Within GGA-PBEsol, Sr2Rh [#225] is found to have a lattice constant a of 7.196 Å, a volumetric mass density of 4.958 g/cm^3 and a mean NN distance of 3.116 Å.

LaPt2Ga [#166] was studied in r²SCAN, where its lattice constant a equals 4.353 Å, its c lattice constant equals 15.30 Å, its volumetric mass density equals 11.88 g/cm^3 and its mean NN distance equals 2.735 Å.

inverse perovskite La3InO was studied in r²SCAN, where its lattice constant a equals 5.086 Å, its volumetric mass density equals 6.912 g/cm^3, its mean NN distance equals 2.754 Å, its shortest bond length from O to its first coordination sphere equals 2.543 Å and its longest O bond length in the first coordination shell equals 2.543 Å. Measurements on La3InO (Pm-3m) find a = 5.072 Å (X-ray powder diffraction).

Within r²SCAN, NbV5 [C2/m] is found to have a lattice constant a of 7.443 Å, a unit cell dimension b of 4.296 Å, a c lattice constant of 5.281 Å, a volumetric mass density of 6.836 g/cm^3, a mean NN distance of 2.559 Å and an average distance between Nb and its 8 nearest neighbours of 2.646 Å.

Within r²SCAN, CrNi2Ag [P4/mmm] (at 5 GPa) is found to have a lattice constant a of 2.570 Å, a c lattice constant of 7.256 Å, a volumetric mass density of 9.609 g/cm^3, a mean NN distance of 2.467 Å, a shortest bond length from Ag to its first coordination sphere of 2.570 Å and a longest Ag bond length in the first coordination shell of 2.709 Å.

Within r²SCAN, RuPtZnAl [#216] is found to have a lattice constant a of 6.011 Å, a volumetric mass density of 11.88 g/cm^3 and a mean NN distance of 2.603 Å.

Within r²SCAN, LiNbO3-type lithium tantalate (uniaxial strain ∥ [0001]: +1.5%) is found to have a lattice constant a of 5.115 Å, a c lattice constant of 14.01 Å, a volumetric mass density of 7.404 g/cm^3, a mean NN distance of 1.935 Å, a shortest bond length from Ta to its first coordination sphere of 1.909 Å and a longest Ta bond length in the first coordination shell of 2.085 Å. In the lab, unstrained LiTaO3 (ferroelectric rhombohedral R3c) shows a = 5.154, c = 13.776 Å (300 K, hexagonal setting, neutron powder diffraction). In the lab, unstrained LiTaO3 (trigonal, R3c) shows a density of 7.451 g/cm³ (293 K).

Within r²SCAN, tungsten diboride [#59] is found to have a lattice constant a of 2.920 Å, a unit cell dimension b of 4.644 Å, a c lattice constant of 4.214 Å, a volumetric mass density of 11.94 g/cm^3 and a mean NN distance of 1.952 Å. In experiments on WB2 (hexagonal), the density is 12.75 g/cm³.

Within GGA-PBEsol, SrAl4 [I4/mmm] is found to have a lattice constant a of 4.406 Å, a c lattice constant of 11.21 Å, a volumetric mass density of 2.984 g/cm^3 and a mean NN distance of 2.779 Å. In experiments on it, a = 4.459 Å and the density is 2.948 g/cm³ (X-ray density).

Within r²SCAN, AgInSSe [#24] is found to have a lattice constant a of 5.930 Å, a unit cell dimension b of 6.094 Å, a c lattice constant of 11.61 Å, a volumetric mass density of 5.282 g/cm^3 and a mean NN distance of 2.532 Å.

yttrium indium oxide [#185] was studied in r²SCAN, where its lattice constant a equals 6.288 Å, its c lattice constant equals 12.27 Å, its volumetric mass density equals 5.968 g/cm^3, its mean NN distance equals 2.143 Å and its average distance between In and its 5 nearest neighbours equals 2.115 Å. In the lab, YInO3 (P63cm) shows a = 6.273, c = 12.256 Å (powder X-ray diffraction).

La2Ge2Se [#166] (at p = 6 GPa) was studied in r²SCAN, where its lattice constant a equals 4.250 Å, its c lattice constant equals 23.16 Å, its volumetric mass density equals 6.904 g/cm^3, its mean NN distance equals 2.819 Å, its shortest bond length from Se to its first coordination sphere equals 3.052 Å and its longest Se bond length in the first coordination shell equals 3.052 Å.

Within r²SCAN, L12 Pd3Ag is found to have a lattice constant a of 3.952 Å, a volumetric mass density of 11.49 g/cm^3, a mean NN distance of 2.794 Å, a shortest bond length from Ag to its first coordination sphere of 2.794 Å and a longest Ag bond length in the first coordination shell of 2.794 Å.

ZnHgSeTe [P3m1] (+1.5% biaxial strain in the (001) plane) was studied in r²SCAN, where its lattice constant a equals 4.387 Å, its c lattice constant equals 14.17 Å, its volumetric mass density equals 6.645 g/cm^3, its mean NN distance equals 2.603 Å, its shortest bond length from Se to its first coordination sphere equals 2.451 Å and its longest Se bond length in the first coordination shell equals 2.696 Å.

Within r²SCAN, MgY2Ir2 [Immm] (at 1.5 GPa) is found to have a lattice constant a of 4.234 Å, a unit cell dimension b of 5.894 Å, a c lattice constant of 8.255 Å, a volumetric mass density of 9.455 g/cm^3, a mean NN distance of 2.762 Å and a ⟨dNN⟩ (Ir site, 10-fold coordination) of 2.915 Å.

Within r²SCAN, Rb2AuCl [R-3m] is found to have a lattice constant a of 4.760 Å, a c lattice constant of 23.88 Å, a volumetric mass density of 4.290 g/cm^3 and a mean NN distance of 3.359 Å.

FeCuC5N6O [#107] ((001)-plane biaxial strain: -1.2%) was studied in HSE, where its lattice constant a equals 7.018 Å, its c lattice constant equals 11.07 Å, its volumetric mass density equals 1.703 g/cm^3, its mean NN distance equals 1.234 Å, its longest N bond length in the first coordination shell equals 1.152 Å and its strain along the (001) plane normal equals 0.350 %.

ordered Zn0.5Hg0.5O [#15] ((001)-plane biaxial strain: -4.5%) was studied in r²SCAN, where its lattice constant a equals 12.03 Å, its unit cell dimension b equals 3.001 Å, its c lattice constant equals 5.831 Å, its volumetric mass density equals 9.659 g/cm^3, its mean NN distance equals 2.018 Å and its shortest bond length from Hg to its first coordination sphere equals 2.011 Å.

Within r²SCAN, In4SSe [C2/m] (-1% biaxial strain in the (001) plane) is found to have a lattice constant a of 12.97 Å, a unit cell dimension b of 4.042 Å, a c lattice constant of 7.127 Å, a volumetric mass density of 5.989 g/cm^3, a mean NN distance of 2.859 Å and a shortest bond length from Se to its first coordination sphere of 2.920 Å.

Pb3Sn2SeTe4 [#107] was studied in r²SCAN, where its lattice constant a equals 4.532 Å, its c lattice constant equals 32.28 Å, its volumetric mass density equals 7.255 g/cm^3, its mean NN distance equals 3.047 Å, its shortest bond length from Sn to its first coordination sphere equals 2.831 Å and its longest Sn bond length in the first coordination shell equals 3.426 Å.

Ba3As2P [#189] was studied in r²SCAN, where its lattice constant a equals 8.653 Å, its c lattice constant equals 6.540 Å, its volumetric mass density equals 4.643 g/cm^3 and its mean NN distance equals 2.862 Å.

Within r²SCAN, W2GaC [Cm] (remark: doubtful: the k-mesh, or the interpolation on it, may be too coarse) is found to have a lattice constant a of 5.219 Å, a unit cell dimension b of 3.012 Å and a c lattice constant of 6.900 Å.

Within r²SCAN, HgZn3STe3 [#160] is found to have a lattice constant a of 4.278 Å, a c lattice constant of 42.18 Å, a volumetric mass density of 6.049 g/cm^3 and a mean NN distance of 2.560 Å.

Within rVV10, TiSnS3Se [Pm] (at 8 GPa) is found to have a lattice constant a of 5.305 Å, a unit cell dimension b of 3.515 Å, a c lattice constant of 6.330 Å, a volumetric mass density of 4.808 g/cm^3, a mean NN distance of 2.477 Å and a shortest bond length from Ti to its first coordination sphere of 2.425 Å.

rocksalt titanium nitride ((111)-plane biaxial strain: +1.2%) was studied in r²SCAN, where its lattice constant a equals 4.256 Å, its volumetric mass density equals 5.333 g/cm^3, its mean NN distance equals 2.128 Å, its shortest bond length from Ti to its first coordination sphere equals 2.128 Å, its longest Ti bond length in the first coordination shell equals 2.128 Å and its strain along the (111) plane normal equals -0.769 %. Experimentally, unstrained TiN (Fm-3m) has a = 4.24 Å. Experimentally, unstrained TiN (osbornite (halite group), Fm-3m) has a density of 5.25 g/cm³.

Y2N [P-3m1] was studied in r²SCAN, where its lattice constant a equals 3.514 Å, its c lattice constant equals 5.964 Å, its volumetric mass density equals 4.994 g/cm^3 and its mean NN distance equals 2.425 Å.

Within r2SCAN+D3(BJ), Sn2S2SeTe [#156] (uniaxial strain ∥ [1-100]: +0.5%) is found to have a lattice constant a of 3.815 Å, a c lattice constant of 12.42 Å, a volumetric mass density of 5.411 g/cm^3, a mean NN distance of 2.675 Å, a shortest bond length from Sn to its first coordination sphere of 2.612 Å and a longest Sn bond length in the first coordination shell of 2.895 Å.

Within r²SCAN, RbAuS [#63] is found to have a lattice constant a of 6.646 Å, a unit cell dimension b of 8.151 Å, a c lattice constant of 6.703 Å, a volumetric mass density of 5.754 g/cm^3, a mean NN distance of 2.671 Å and an average distance between S and its 2 nearest neighbours of 2.319 Å. As measured, it has a = 6.639, b = 8.119, c = 6.596 Å (diffraction, on the paper's own axes).

Be5CdTe6 [#157] was studied in r²SCAN, where its lattice constant a equals 7.086 Å, its c lattice constant equals 6.741 Å, its volumetric mass density equals 5.229 g/cm^3, its mean NN distance equals 2.477 Å and its average distance between Be and its 4 nearest neighbours equals 2.466 Å.

Nb4CN2 [#119] was studied in r²SCAN, where its lattice constant a equals 4.413 Å, its c lattice constant equals 8.725 Å, its volumetric mass density equals 8.047 g/cm^3 and its mean NN distance equals 2.172 Å.

Within r²SCAN, YCuMnGe2 [I-4m2] (-1.5% uniaxial strain along [110]) is found to have a lattice constant a of 4.030 Å, a c lattice constant of 10.67 Å, a volumetric mass density of 6.761 g/cm^3, a mean NN distance of 2.590 Å, a shortest bond length from Y to its first coordination sphere of 3.085 Å and a longest Y bond length in the first coordination shell of 3.343 Å.

Hf3N4 [C2/m] (-2.25% biaxial strain in the (001) plane) was studied in r²SCAN, where its lattice constant a equals 10.34 Å, its unit cell dimension b equals 3.129 Å, its c lattice constant equals 5.700 Å, its volumetric mass density equals 11.04 g/cm^3, its mean NN distance equals 2.137 Å and its shortest bond length from N to its first coordination sphere equals 2.104 Å. Experiment gives unstrained Hf3N4 (cubic (c-Hf3N4), I-43d) a density of 13.06 g/cm³.